Calculations on Nb2AlC MAX phase (P63/mmc) with PBE0 yield a single-crystal elastic constant C33 of 327 GPa, a single-crystal elastic constant C44 of 154 GPa and a single-crystal elastic constant C66 of 125 GPa. With vdW-DF-cx, we obtain for zirconium tin carbide MAX phase a single-crystal elastic constant C33 of 250 GPa, a single-crystal elastic constant C44 of 100 GPa and a single-crystal elastic constant C66 of 85.4 GPa. Calculations on alpha-scandium with vdW-DF2 yield a single-crystal elastic constant C33 of 98.7 GPa, a single-crystal elastic constant C44 of 28.7 GPa and a single-crystal elastic constant C66 of 30.1 GPa. In the lab, Sc (P63/mmc) shows a C33 of 107 GPa (hexagonal, single crystal, 298 K), a C44 of 27.2 GPa (α, close-packed hexagonal, single crystal, 300 K) and a C66 of 29.8 GPa (hcp, 300 K). Calculations on cubic barium metatitanate with revTPSS yield a single-crystal elastic constant C33 of 312 GPa, a single-crystal elastic constant C44 of 127 GPa and a single-crystal elastic constant C66 of 127 GPa. Experimentally, it has a C44 of 108 GPa (cubic, single crystal, paraelectric phase). Calculations on rutile titanium(IV) oxide (P4_2/mnm, no. 136) with vdW-DF-cx yield a single-crystal elastic constant C33 of 491 GPa, a single-crystal elastic constant C44 of 120 GPa and a single-crystal elastic constant C66 of 229 GPa. In the lab, TiO2 (P42/mnm) shows a C33 of 484 GPa (single crystal, 300 K), a C44 of 124.4 GPa (rutile, single crystal, 298 K, adiabatic) and a C66 of 188.6 GPa (rutile, single crystal). With B3LYP, we obtain for B2 cobalt monoaluminide a single-crystal elastic constant C33 of 266 GPa, a single-crystal elastic constant C44 of 128 GPa and a single-crystal elastic constant C66 of 128 GPa. Calculations on Bi2Ga4O9 (Pbam, no. 55) with BLYP yield a single-crystal elastic constant C33 of 181 GPa, a single-crystal elastic constant C44 of 55.1 GPa and a single-crystal elastic constant C66 of 64.0 GPa. With vdW-DF3-opt2, we obtain for AlB2-type scandium diboride (P6/mmm, no. 191) a single-crystal elastic constant C33 of 382 GPa, a single-crystal elastic constant C44 of 190 GPa and a single-crystal elastic constant C66 of 227 GPa. Calculations on hcp dysprosium (P6_3/mmc, no. 194) with DFT-r2SCAN yield a single-crystal elastic constant C33 of 81.6 GPa, a single-crystal elastic constant C44 of 25.3 GPa and a single-crystal elastic constant C66 of 26.0 GPa. Experimentally, it has a C33 of 78.6 GPa (single crystal), a C44 of 24.3 GPa (single crystal) and a C66 of 26.4 GPa (hexagonal, single crystal, 4.2 K). Calculations on rutile germanium(IV) oxide (P4_2/mnm, no. 136) with PBE0 yield a single-crystal elastic constant C33 of 604 GPa, a single-crystal elastic constant C44 of 158 GPa and a single-crystal elastic constant C66 of 263 GPa. As measured, GeO2 (P42/mnm) has a C33 of 599.4 GPa (rutile structure, 298 K), a C44 of 161.5 GPa (single crystal, ultrasonics) and a C66 of 258.4 GPa (single crystal, ultrasonics). Calculations on ferroelectric LiNbO3 (R3c) with RPBE yield a single-crystal elastic constant C33 of 190 GPa, a single-crystal elastic constant C44 of 31.1 GPa and a single-crystal elastic constant C66 of 54.7 GPa. As measured, it has a C33 of 245 GPa (single crystal), a C44 of 60 GPa (trigonal, 298 K) and a C66 of 72.8 GPa (single crystal). Calculations on 3R-silver gallate with LAK yield a single-crystal elastic constant C33 of 403 GPa, a single-crystal elastic constant C44 of 9.1 GPa and a single-crystal elastic constant C66 of 82.4 GPa. With DFT-HSE06, we obtain for chalcopyrite CdGeAs2 (I-42d) a single-crystal elastic constant C33 of 83.7 GPa, a single-crystal elastic constant C44 of 43.5 GPa and a single-crystal elastic constant C66 of 40.9 GPa. When it is measured, the C33 is 83.4 GPa (tetragonal, single crystal, 298 K), the C44 is 42.1 GPa (chalcopyrite, single crystal, 290 K, ultrasonic wave velocity) and the C66 is 40.8 GPa (tetragonal, single crystal, 298 K). With r2SCAN0, we obtain for Ni2Si (Pnma) a single-crystal elastic constant C33 of 406 GPa, a single-crystal elastic constant C44 of 93.2 GPa and a single-crystal elastic constant C66 of 123 GPa. Calculations on Fe3Si (Fm-3m) with vdW-DF3-opt2 yield a single-crystal elastic constant C33 of 304 GPa, a single-crystal elastic constant C44 of 150 GPa and a single-crystal elastic constant C66 of 150 GPa. In experiments on Fe3Si (Fm-3m), the C44 is 135 GPa (single crystal, 293 K, ultrasonic). Calculations on theta-CuAl2 (I4/mcm) with r2SCAN+D4 yield a single-crystal elastic constant C33 of 214 GPa, a single-crystal elastic constant C44 of 30.2 GPa and a single-crystal elastic constant C66 of 49.5 GPa. Calculations on chalcopyrite cadmium tin diarsenide with PBE+D3 yield a single-crystal elastic constant C33 of 70.5 GPa, a single-crystal elastic constant C44 of 31.7 GPa and a single-crystal elastic constant C66 of 31.0 GPa. Calculations on zircon erbium vanadate with HSEsol yield a single-crystal elastic constant C33 of 358 GPa, a single-crystal elastic constant C44 of 53.2 GPa and a single-crystal elastic constant C66 of 20.9 GPa. Experiment gives it a C33 of 313 GPa (Brillouin scattering), a C44 of 50.1 GPa (Brillouin scattering) and a C66 of 17.7 GPa (Brillouin scattering). Calculations on matlockite-type lead bromide fluoride with PBE0 yield a single-crystal elastic constant C33 of 18.7 GPa, a single-crystal elastic constant C44 of 16.3 GPa and a single-crystal elastic constant C66 of 27.3 GPa. With vdW-DF-cx, we obtain for marcasite-type FeSe2 (Pnnm) a single-crystal elastic constant C33 of 252 GPa, a single-crystal elastic constant C44 of 74.0 GPa and a single-crystal elastic constant C66 of 125 GPa. With HSEsol, we obtain for half-Heusler TiNiSn (F-43m) a single-crystal elastic constant C33 of 266 GPa, a single-crystal elastic constant C44 of 79.1 GPa and a single-crystal elastic constant C66 of 79.1 GPa. Calculations on manganese tungsten oxide (P2/c, no. 13) with PBE+U yield a single-crystal elastic constant C33 of 241 GPa, a single-crystal elastic constant C44 of 55.3 GPa and a single-crystal elastic constant C66 of 24.7 GPa. With DFT-HSE06, we obtain for NaBrO3 (P213) a single-crystal elastic constant C33 of 51.2 GPa, a single-crystal elastic constant C44 of 16.1 GPa and a single-crystal elastic constant C66 of 16.1 GPa. When it is measured, the C44 is 15 GPa (cubic, single crystal, 298 K). Calculations on NaOsO3 (Pnma, no. 62) with HSE06+D3 yield a single-crystal elastic constant C33 of 289 GPa, a single-crystal elastic constant C44 of 78.9 GPa and a single-crystal elastic constant C66 of 84.9 GPa.